{"compound": "PtIrSi", "space_group": "F-43m", "method": "DFT-PBE", "volume [Å³ per atom]": 15.3}
{"compound": "tetragonal CoBe3O4", "space_group": "I-42m", "method": "r2SCAN+rVV10", "remark": "without LO-TO splitting", "highest zone-center phonon [cm⁻¹]": 783}
{"compound": "sudburyite (PdSb)", "space_group": "P63/mmc", "system": "+1.5% isotropic strain within the (10-10) plane", "method": "DFT-PBE", "volume [Å³ per atom]": 21.3, "measured": "unstrained PdSb (P63/mmc): volume 20.10 Å³/atom (diffraction)"}
{"compound": "monoclinic TiHfO4", "space_group": "Pc", "method": "DFT-PBE", "calculated band gap [eV]": 3.15, "measured": "TiHfO4 (orthorhombic, Pbcn): optical gap 3.42 eV (film, annealed, indirect allowed transition, XPS Hf:Ti 0.38:0.62, optical absorption)"}
{"compound": "D022 Al3V", "space_group": "I4/mmm", "method": "r2SCAN+rVV10", "density of states within about 0.2 eV of the Fermi level [states/eV per atom]": 0.213, "mean Fermi velocity [10⁵ m/s]": 2.038}
{"compound": "zircon-type LuPO4", "space_group": "I41/amd", "method": "DFT-PBEsol", "formation energy [eV per atom]": -3.10, "measured": "formation enthalpy -1956 kJ/mol (powder, 298.15 K, oxide-melt solution calorimetry)"}
{"compound": "monoclinic NiCo3RuSi10", "space_group": "Cm", "system": "at 8 GPa", "method": "DFT-r2SCAN", "remark": "doubtful: the cells may differ in a second way, such as a distortion that only some of them made, so their differences needn't come from the stated change", "lattice constant a [Å]": 12.27, "lattice constant b [Å]": 3.716, "lattice constant c [Å]": 9.182, "mean distance to the nearest neighbour [Å]": 2.258, "shortest distance from Si to its first shell of neighbours [Å]": 2.221, "longest distance from Si to its first shell of neighbours [Å]": 3.307}
{"compound": "CuF2", "system": "sheet", "method": "HSEsol", "ionization energy [eV]": 9.90}